Q: What does r²SCAN give for rock salt Al0.67Sc0.33N with O on 12.5% of the anion sites and compensating vacancies on 4.17% of the cation sites (stress-free, one quasi-random Al30Sc16N42O6 cell) (remark: the same calculation in HSE06 missed its lab check)?
A: The computed energy band gap (counting any defect levels) is 1.99 eV.

Task: estimate the HSE06 on r²SCAN+rVV10 geometries result for wz-AlN with a cation-site B concentration of 16.7% (Al40B8N48 SQS (one configuration), (0001) film strained biaxially by -2%, homogeneous +P to -P or reverse switching through the layered hexagonal structure).
Answer: computed energy band gap (at the transition state) 4.50 eV

Q: What does HSE06 on r²SCAN+rVV10 geometries give for tetragonal (P42/nmc) HfO2 with Al on 6.25% of the cation sites and compensating vacancies on 1.56% of the O sites (clamped to the polar phase's (001) plane at 0% biaxial strain, in its own lowest orientation, one quasi-random Hf30Al2O63 cell) (remark: not checked against measurements; the tetragonal cell is distorted, and is tetragonal only on average)?
A: The computed energy band gap (counting any defect levels) is 5.89 eV.

Task: estimate the HSE result for AlN (wurtzite), Ca content 12.5% and Zr content 12.5% of cation sites (unstressed, disorder represented by a single Al36Ca6Zr6N48 quasirandom cell) (remark: this method missed its lab check).
Answer: computed energy band gap (counting any defect levels) 2.68 eV

Q: What does HSE06 on r²SCAN+rVV10 geometries give for bulk w-Al0.75Y0.25N (ordered alloy with zigzag chains of the rarer cation, stress-free) (remark: not checked against measurements)?
A: The computed energy band gap is 4.06 eV.

Task: estimate the DD-PBE0 on r²SCAN+rVV10 geometries result for CaTiO3 perovskite ((110) film at +2% biaxial strain, space group Pna21) (remark: not checked against measurements).
Answer: computed energy band gap 4.10 eV

Task: estimate the r²SCAN+rVV10 result for rutile TiO2 with 1 Ti replaced by Al and 1 O by F in a supercell of 8 formula units (most stable of the configurations tested, unstressed, monoclinic Cm) (remark: not checked against measurements).
Answer: computed energy band gap 2.43 eV

Q: What does r²SCAN+rVV10 give for monolayer HfSe2 on a polar monolayer of α-In2Se3-type Ga2Se3 (1×1 on 1×1 cells, the polar layer strained to fit, the polar layer's dipole away from HfSe2, which lies on its sixfold side) (remark: not checked against measurements)?
A: The computed energy band gap is 0.88 eV.

Task: estimate the HSE06 on r²SCAN+rVV10 geometries result for a rutile TiO2 supercell (16 formula units) containing 1 oxygen vacancy and 2 Al substituting for Ti (coherent epitaxial (101) film on RuO2, most stable of the arrangements tested, P1 structure) (remark: not checked against measurements; the rutile cell can't hold a distortion that may lower it; for one orientation of the dopants).
Answer: computed energy band gap 3.55 eV

Q: What does GGA-PBEsol give for t-Hf0.5Zr0.5O2 (P42/nmc) (polar-phase (101) in-plane lattice, ε∥ = +1%, this phase in its lowest-energy epitaxial orientation, single quasirandom Hf16Zr16O64 supercell) (remark: not checked against measurements)?
A: The computed energy band gap is 4.21 eV.

Task: estimate the HSE06 on r²SCAN+rVV10 geometries result for monoclinic (P21/c) ZrO2 with Mg on 6.25% of the cation sites and compensating vacancies on 3.12% of the O sites (clamped to the polar phase's (001) plane at 0% biaxial strain, in its own lowest orientation, one quasi-random Zr30Mg2O62 cell) (remark: not checked against measurements).
Answer: computed energy band gap (counting any defect levels) 5.18 eV

Task: estimate the HSE06 on r²SCAN+rVV10 geometries result for lead metastannate (PbSnO3) in No. 161.
Answer: computed energy band gap 2.86 eV
Measurements on PbSnO3 (Fd-3m) find a band gap of 2.8 eV (powder, UV-vis diffuse reflectance).